First-principles data

PBEsol run on Ge3Si5 (space group R3m) finished: calculated energy gap = 0.42 eV
PET-OMAD-S (machine-learned potential) run on hexagonal PtSn finished: volume = 20.0 Å³/atom [expt.: volume 19.81 Å³/atom (diffraction)]
HSE06@PBE run on 8H-ZnS, under biaxial strain of -1% in the (0001) plane finished: calculated energy gap = 3.45 eV [expt.: unstrained ZnS (8H, P63mc): band gap 3.83 eV]
PET-OMat-S (machine-learned potential) run on Mg4Sb2Se (space group P4/mmm, No. 123) finished: volume = 27.4 Å³/atom
r²SCAN run on YAgGe (space group P-62m), -2% uniaxial strain along [11-20] finished: a-axis length = 7.125 angstrom, unit-cell edge length c = 4.235 angstrom, density = 7.299 g cm⁻³, mean nearest-neighbour (NN) spacing = 2.780 angstrom, shortest Ge–neighbor distance in the first coordination shell = 2.684 angstrom, maximum first-shell bond length around germanium = 3.014 angstrom
BLYP+D3(BJ) run on TlGa3AlP5 (space group R3m, No. 160) finished: formation enthalpy = -0.33 eV per atom
PBEsol run on VTaSi4 (space group Amm2, No. 38) finished: formation enthalpy = -0.36 eV per atom
r2SCAN+D3(BJ) run on GaBNAs (space group P-6m2) finished: formation enthalpy = 0.09 eV per atom
PBE+rVV10L run on Na2PbO2 (space group C2/c, No. 15) (remark: doubtful) finished: reciprocal of the direction-averaged inverse hole effective mass = 7.888 mₑ
PET-OMat-S (machine-learned potential) run on MnNbO4 (space group Cmmm, No. 65) (remark: not the ground state) finished: volume = 12.0 Å³/atom
PET-OMat-S+D3(BJ) (machine-learned potential) run on ordered Hf0.5Zr0.5S2 (space group C2/m, No. 12), 67% unlike-species pairs, C2/m ordering finished: energy relative to the C2/m ordering with 33% unlike pairs = 0.543 meV/atom
PBE run on alpha2-Ti3Ga, under biaxial strain of +1.5% in the (0001) plane finished: lowest Γ-point phonon frequency excluding acoustic modes (imaginary reported as negative) = 127.3 cm-1
PBE run on Sn2SiGeO8 (space group I-4) finished: calculated Eg^dir = 1.500 eV
LDA run on Nb3MoSe8 (space group Pmm2, No. 25) (remark: doubtful) finished: near-Fermi-level density of states (DOS, window half-width ≈ 0.4 eV) = 0.627 states/eV per atom
PBEsol run on Sr2PtTeO6 (space group I4/m), at 6 GPa finished: volume = 13.3 Å³/atom
PBE+U run on Sr2NiGe2O7 (space group P21212) finished: formation enthalpy = -2.47 eV per atom
PBEsol run on SiGe (space group Imm2) finished: Hill shear modulus = 56.82 GPa, Hill-averaged Young's modulus = 138.2 GPa, isotropic Poisson ratio (VRH) = 0.216, empirically estimated Vickers hardness = 8.580 GPa, longitudinal wave velocity of the polycrystalline aggregate = 6.321 km s⁻¹
HSE06@PBE run on Ca3CdO4 (space group P4/mmm, No. 123) finished: calculated energy gap = 3.21 eV
PBE run on TaNbO5 (space group Pmn21, No. 31), under biaxial strain of +2.4% in the (001) plane finished: volume = 14.6 Å³/atom
revPBE run on LiCoPO4 (space group R-3, No. 148) finished: largest local magnetic moment (spin contribution) = 2.354 μB [expt.: LiCoPO4 (olivine, orthorhombic, Pnma): ordered moment 3.54 μB (single crystal, for Co, 2 K, single-crystal neutron diffraction)]
GFN1-xTB (tight binding) run on ordered Hf0.25Ti0.75O2 (space group Cm, No. 8), under biaxial strain of -1% in the (100) plane (remark: doubtful) finished: reciprocal of the direction-averaged inverse hole effective mass = 3.632 mₑ
MACE-MPA-0 (machine-learned potential) run on Be3ZnS2Te2 (space group R3m, No. 160) finished: bulk modulus = 65 GPa
PET-OMat-S (machine-learned potential) run on Ba2HgMgO4 (space group P4/mmm) finished: bulk modulus = 51 GPa
PBE run on WP (space group F-43m, No. 216), at a pressure of 10 GPa finished: density = 9.520 g cm⁻³, mean nearest-neighbour (NN) spacing = 2.300 angstrom, minimum nearest-neighbour distance for W = 2.300 angstrom [expt.: WP (Pnma) at ambient pressure: density 12.365 g/cm³ (X-ray)]
LAK run on KYHf2O6 (space group Amm2, No. 38) finished: formation enthalpy = -3.60 eV per atom
PBE run on ordered ReSSe0.25Te0.75 (space group Pm, No. 6) finished: near-Fermi-level density of states (DOS, window half-width ≈ 0.4 eV) = 0.299 states/eV per atom
PET-OMat-S (machine-learned potential) run on ordered MoSe1.5Te0.5 (space group Pmn21, No. 31) (remark: doubtful: it includes the strain energy of another functional's geometry) finished: formation enthalpy = -0.55 eV per atom
PBE run on RhAl (space group P3m1, No. 156) finished: formation enthalpy = -0.38 eV per atom [expt.: RhAl (Pm-3m): formation enthalpy -212.7 kJ/mol (powder, direct synthesis calorimetry)]
SCAN run on BiScH6 (space group Fm-3m, No. 225) finished: calculated energy gap = 2.06 eV
PBEsol run on Mo3Co3SnGeSi2 (space group Pm) finished: volume = 14.4 Å³/atom
PBEsol run on Rb2Pd3Se4 (space group Fddd, No. 70), uniaxial strain ε = -1% along [010] finished: calculated Eg^dir = 0.953 eV
PBEsol run on W2MoSi6 (space group C222, No. 21), under biaxial strain of +1% in the (001) plane finished: E_strained − E_unstrained = 3.481 meV/atom, average in-plane normal stress (+ tensile, − compressive) = 4.172 GPa